DFT results

ordered Na0.5Li0.5TaO3 (Cmmm, #65) by DFT (PBEsol) → hole eff. mass (directional harmonic avg.) 1.674 mₑ
ScAlInN3 (Cc) by vdW-DF-cx → hole eff. mass (directional harmonic avg.) 1.032 mₑ
Al3In2GaN6 (P1) by DFT (r2SCAN) → hole eff. mass (directional harmonic avg.) 0.556 mₑ
ordered MgS0.75Se0.125Te0.125 (Cm, #8) by DFT (PBE) → hole eff. mass (directional harmonic avg.) 0.580 mₑ
Y2LuScO6 (R3) by mBJ (remark: doubtful) → hole eff. mass (directional harmonic avg.) 2.165 mₑ
CdPb2Cl6 (P-31m, #162) by LDA (VWN) → hole eff. mass (directional harmonic avg.) 0.715 mₑ
rhombohedral molybdenum(IV) sulfide by vdW-DF2 → hole eff. mass (directional harmonic avg.) 0.839 mₑ [measured: MoS2 (2H, P63/mmc): hole mass 0.8 m_e (in the basal plane, 20 K, ARPES)]
ordered Rb0.5K0.5LaMg2O4 (I4/mmm, #139) by DFT (PBE) (remark: doubtful) → hole eff. mass (directional harmonic avg.) 1.033 mₑ
CdZn3S2Se2 (P3m1) by DFT (r2SCAN) → hole eff. mass (directional harmonic avg.) 0.424 mₑ
ordered Ta0.25Nb0.75NO (Cm, #8) by DFT (PBEsol) (remark: doubtful) → hole eff. mass (directional harmonic avg.) 1.199 mₑ
Se8S (P1, #1) by DFT (LDA) → hole eff. mass (directional harmonic avg.) 0.244 mₑ
lithium metaantimonate (R-3, #148) by DFT (PBE) (remark: doubtful) → hole eff. mass (directional harmonic avg.) 3.608 mₑ
ordered Mg0.25Zn0.125Cd0.625O (Cm, #8) by DFT (PBEsol) → hole eff. mass (directional harmonic avg.) 0.426 mₑ, formation energy referenced to the Cmc21 phases of MgZn3O4 and MgCd3O4 5.556 meV atom⁻¹
K2HCl (R-3m, #166) by DFT (PBE) → hole eff. mass (directional harmonic avg.) 4.989 mₑ, GH 8.99 GPa, Hill-averaged Young's modulus 22.44 GPa, single-crystal elastic constant C11 25.08 GPa, single-crystal elastic constant C12 9.31 GPa
1T-hafnium disulphide (P-3m1, #164), atomically thin sheet, 3 monolayers by DFT (LDA) → hole eff. mass (directional harmonic avg.) 0.245 mₑ
MgSn2Br6 (P-31m) by DFT (LDA) → hole eff. mass (directional harmonic avg.) 0.507 mₑ
CuTe2Cl (P2_1/c, #14), atomically thin sheet, 2 monolayers by DFT (LDA) (remark: doubtful) → hole eff. mass (directional harmonic avg.) 1.442 mₑ
thallous oxide (R-3m, #166), atomically thin sheet, 4 monolayers by rev-vdW-DF2 → hole eff. mass (directional harmonic avg.) 0.196 mₑ
Tl4In4ICl3Br4 (I4mm) by DFT (PBE) → hole eff. mass (directional harmonic avg.) 0.451 mₑ
ordered In0.5Al0.5P0.75As0.25 (Cm, #8) by DFT (PBEsol) → hole eff. mass (directional harmonic avg.) 0.185 mₑ
ZnPS3 (C2/m, #12), atomically thin sheet, 2 monolayers by PBEsol+D3 → hole eff. mass (directional harmonic avg.) 0.468 mₑ
MgGeSi2O6 (R3) by DFT (LDA) → hole eff. mass (directional harmonic avg.) 1.173 mₑ
ordered In0.8Al0.2P0.2As0.8 (Imm2, #44) by DFT (r2SCAN) → hole eff. mass (directional harmonic avg.) 0.341 mₑ
Gd2LuScO6 (P2_1/c, #14) by DFT (PBE) (remark: doubtful) → hole eff. mass (directional harmonic avg.) 1.057 mₑ